{"compound": "ordered Ge0.25Sn0.5Si0.25", "space_group": "Cm", "method": "DFT-LDA", "electronic density of states near the Fermi level (within about 0.4 eV) [states/eV per atom]": 0.130}
{"compound": "χ-Co3W", "system": "-3% biaxial strain in the (0001) plane, other dimensions held", "method": "DFT (PBEsol)", "electronic density of states near the Fermi level (within about 0.2 eV) [states/eV per atom]": 0.844, "spin polarization near the Fermi level [%]": 0.67, "maximum spin magnetic moment on a single atom [μB]": 0.210, "strain energy Es [meV per atom]": 51.53, "average in-plane normal stress (+ tensile, − compressive) [GPa]": -26.55}
{"compound": "delta-HfN", "method": "DFT (r2SCAN)", "volume per atom [A^3/atom]": 11.6, "experimental value": "volume = 11.53 Å³/atom (diffraction)"}
{"compound": "Al3AgP2Te2", "space_group": "P-4m2", "system": "on the lattice of AgAl3As2Te2", "method": "hybrid DFT (HSE06)", "theoretical band gap [eV]": 1.44}
{"compound": "lead magnesium tin sulfide (Pb2MgSn2S5)", "space_group": "R-3m", "method": "DFT (r2SCAN)", "enthalpy of formation [eV atom⁻¹]": -0.73}
{"compound": "Ga5P3Se3", "space_group": "Pmm2", "method": "DFT (PBEsol)", "volume per atom [A^3/atom]": 22.0}
{"compound": "lead tin sulfide (Pb3SnS4)", "space_group": "Amm2", "system": "+0.8% biaxial strain in the (001) plane", "method": "DD-RSH-CAM", "theoretical band gap [eV]": 1.39}
{"compound": "NiPdZn5 intermetallic", "space_group": "P4/mmm", "method": "MACE-MPA-0 (machine-learned potential)", "remark": "doubtful: it relaxed to a cell whose proportions differ from the given one's by over 8%; without LO-TO splitting", "maximum zone-center phonon frequency (no LO-TO splitting) [cm^-1]": 233}